[PET-OMat-S+D3(BJ) (machine-learned potential)] As2 Ga3 P1 [Cc, no. 9], +0.75% (010) biaxial strain: volume = 22.2 Å³ per atom
[GFN1-xTB (tight binding)] As1 In2 P1 [P-4m2, no. 115], uniaxial strain ∥ [001]: +2.25%: volume = 27.4 Å³ per atom
[PBE+D3(BJ)] Hf2 S6 Zr1 [C2/m, no. 12]: volume = 21.7 Å³ per atom
[DFT-PBE] Al4 As3 P1 [Amm2, no. 38]: volume = 22.8 Å³ per atom
[DFT-PBEsol] Be5 Hg2 S6 Te1 [R3m, no. 160]: volume = 18.1 Å³ per atom
[DFT-PBEsol] Al1 Ru3 [Fm-3m, no. 225], at a pressure of 12 GPa: volume = 13.0 Å³ per atom
[DFT-PBE] Co2Si [P63/mmc], at 10 GPa: volume = 10.3 Å³ per atom; vs experiment: Co2Si (Pnma) at ambient pressure: volume 10.89 Å³/atom (diffraction)
[PBE+D3(BJ)] ZnTiO3 (zinc metatitanate) [C2/m, no. 12]: volume = 11.5 Å³ per atom
[GFN1-xTB (tight binding)] Ge1 Si1 [Pmna, no. 53], -2% (001) biaxial strain: volume = 22.6 Å³ per atom
[RPBE] Al3 Co1 [P4/mmm, no. 123]: volume = 14.5 Å³ per atom
[DFT (LDA)] O8 Si3 Sn1 [C2, no. 5]: volume = 12.7 Å³ per atom
[DFT-PBE] Sr2NbTiO6 [P4/mmm], +1% uniaxial strain along [001]: volume = 12.9 Å³ per atom
[DFT-PBEsol] MoN [P63/mmc]: volume = 9.8 Å³ per atom; vs experiment: MoN (P63mc): volume 10.01 Å³/atom (diffraction)
[DFT (LDA)] Ge1 S1 Se1 [C2, no. 5]: volume = 20.0 Å³ per atom
[DFT-r2SCAN] Ga4 In1 P4 Sb1 [R3m, no. 160], uniaxial strain ∥ [0001]: +0.5%: volume = 23.0 Å³ per atom
[MACE-MPA-0 (machine-learned potential)] YSc4BN6 [P4mm]: volume = 11.7 Å³ per atom
[PBE+D3(BJ)] trigonal Te [P3121], -2% uniaxial strain along [1-100]: volume = 31.6 Å³ per atom; vs experiment: unstrained Te (P3121): volume 34.00 Å³/atom (diffraction)
[rVV10] α-SnO [P4/nmm]: volume = 18.7 Å³ per atom; vs experiment: volume 18.13 Å³/atom (296 K, diffraction)
[DFT (LDA)] B1 Ga1 N1 P1 [P3m1, no. 156], at a pressure of 0.5 GPa: volume = 12.7 Å³ per atom
[PET-OMAD-S (machine-learned potential)] PdNiGeSi [Pmn21], +1.5% biaxial strain in the (001) plane: volume = 14.1 Å³ per atom
[rev-vdW-DF2] Cu1 Ge1 O4 Sn2 [Cm, no. 8]: volume = 15.0 Å³ per atom
[SevenNet-0 (machine-learned potential)] Sr2IrO4 (distrontium iridium tetroxide) [I4/mmm, no. 139]: volume = 14.3 Å³ per atom; vs experiment: Sr2IrO4 (I41/acd): volume 13.89 Å³/atom (diffraction)
[DFT-PBE] Cu2 Ga1 In1 O4 [P-3m1, no. 164], +1.2% (0001) biaxial strain: volume = 13.0 Å³ per atom
[DFT-PBEsol] Ge1 O4 Si1 [P2_1, no. 4], -0.75% (001) biaxial strain: volume = 14.4 Å³ per atom